We ran HSE06 hybrid DFT on Co$_{2}$Pt$_{5}$Zr in I4/mmm, tetragonal (in the ferromagnetic phase) and found that its atomic volume is 15.2 Å3/atom.
When Ru$_{2}$ScZr$_{2}$Mg in I4/mmm, tetragonal is calculated with PET-OMAD-S (machine-learned potential), the atomic volume is 18.5 Å3/atom.
When Sc4TiSe3 in Cmmm is calculated with r2SCAN meta-GGA (remark: not the ground state), the atomic volume is 21.3 Å3/atom.
We ran PET-MAD-S 1.6 (machine-learned potential) on La6InGa in P-6m2 and found that its atomic volume is 31.1 Å3/atom.
When Rh$_{7}$W in Fm$\bar{3}$m, cubic is calculated with DFT (PBEsol), the atomic volume is 13.7 Å3/atom.
We ran HSE06+D3(BJ) on ZrTaSTe3 in P3m1 and found that its atomic volume is 24.1 Å3/atom.
We ran PET-OMat-S (machine-learned potential) on FeUAs$_{2}$ in P4/nmm, tetragonal (under uniaxial strain of +1% in the [100] direction) and found that its atomic volume is 17.5 Å3/atom.
When Cu$_{9}$Mn$_{2}$Sb in P4/mmm, tetragonal is calculated with OFR2, the atomic volume is 12.8 Å3/atom.
When VPd3 in P63/mmc is calculated with PET-OMat-S (machine-learned potential), the atomic volume is 14.7 Å3/atom. Measurements on VPd3 (I4/mmm) find a volume of 14.34 Å³/atom (diffraction).
We ran DFT (PBEsol) on GaKGeO$_{4}$ in I$\bar{4}$, tetragonal (under uniaxial strain of -2% in the [110] direction) and found that its atomic volume is 16.3 Å3/atom.
When Cu$_{4}$CaP$_{2}$ in Cmmm, orthorhombic is calculated with r2SCAN meta-GGA, the atomic volume is 14.3 Å3/atom.
When LiP3O8 in C2/m is calculated with mBEEF, the atomic volume is 11.6 Å3/atom.
We ran DFT (PBEsol) on Ta$_{2}$Li$_{2}$SeTe$_{3}$ in P3m1, trigonal (4 GPa) and found that its atomic volume is 19.7 Å3/atom.
We ran r2SCAN meta-GGA on MoRhO$_{5}$ in Amm2, orthorhombic (2 GPa) and found that its atomic volume is 12.7 Å3/atom.
We ran DFT (PBEsol) on CuBaO$_{2}$ in Cmmm, orthorhombic and found that its atomic volume is 14.9 Å3/atom.
We ran r2SCAN meta-GGA on Zn$_{2}$Cu$_{2}$Pd in R$\bar{3}$m, rhombohedral and found that its atomic volume is 13.0 Å3/atom.
We ran DFT-LDA on CuPtBa$_{2}$ in P2$_{1}$/m, monoclinic and found that its atomic volume is 27.9 Å3/atom.
When MgSc2Fe in P4/mmm (+1% biaxial strain in the (001) plane) is calculated with HSE06 hybrid DFT, the atomic volume is 19.4 Å3/atom.
We ran r2SCAN meta-GGA on Ni$_{5}$PdTe$_{6}$Se$_{2}$ in R3m, rhombohedral and found that its atomic volume is 21.2 Å3/atom.
We ran r2SCAN meta-GGA on CdLaPO in R$\bar{3}$m, rhombohedral and found that its atomic volume is 20.4 Å3/atom.
We ran SevenNet-l3i5 (machine-learned potential) on InB$_{5}$AsSb$_{5}$ in P3m1, trigonal and found that its atomic volume is 19.8 Å3/atom.
When HgZnSeTe in P1 (P1 order with 58% unlike pairs) is calculated with Stillinger-Weber (force field), the atomic volume is 28.0 Å3/atom.
We ran DFT (PBEsol) on Ga$_{4}$HfSc in F$\bar{4}$3m, cubic and found that its atomic volume is 16.6 Å3/atom.
We ran PET-MAD-S 1.6 (machine-learned potential) on MoSrS$_{3}$ in Pm$\bar{3}$m, cubic and found that its atomic volume is 21.3 Å3/atom.
When NiPd$_{3}$Mn$_{2}$ in C2/m, monoclinic (under uniaxial strain of -0.8% in the [010] direction) is calculated with optPBE-vdW, the atomic volume is 14.4 Å3/atom.
We ran r2SCAN+SOC on YSi$_{2}$ in Fm$\bar{3}$m, cubic and found that its atomic volume is 24.0 Å3/atom. In the lab, YSi2 (P6/mmm) shows a volume of 17.71 Å³/atom (diffraction).
When SnCdCu$_{2}$S$_{3}$Se in Cc, monoclinic is calculated with PET-OMAD-S (machine-learned potential), the atomic volume is 21.5 Å3/atom.
When Ni$_{3}$CoTi$_{4}$ in P$\bar{1}$, triclinic (ordering with P$\bar{1}$ symmetry, 38% of pairs unlike) is calculated with EAM (force field) (remark: doubtful: it relaxed to a cell whose proportions differ from the given one's by over 8%), the atomic volume is 14.2 Å3/atom.
We ran PET-MAD-S 1.6 (machine-learned potential) on MoWPt4 in C2/m (-0.8% biaxial strain in the (100) plane) and found that its atomic volume is 15.0 Å3/atom.
We ran r2SCAN meta-GGA on CdPb3S3Se in Pmmm and found that its atomic volume is 25.9 Å3/atom.
We ran HSE06+D3 on Al$_{2}$ZnSe$_{4}$ in R$\bar{3}$m, rhombohedral (+2% equibiaxial strain in (0001)) and found that its atomic volume is 24.3 Å3/atom. In the lab, unstrained Al2ZnSe4 (I-4) shows a volume of 23.58 Å³/atom (diffraction).
We ran DFT (PBEsol) on Sc5Ga3 in P63/mcm and found that its atomic volume is 20.4 Å3/atom.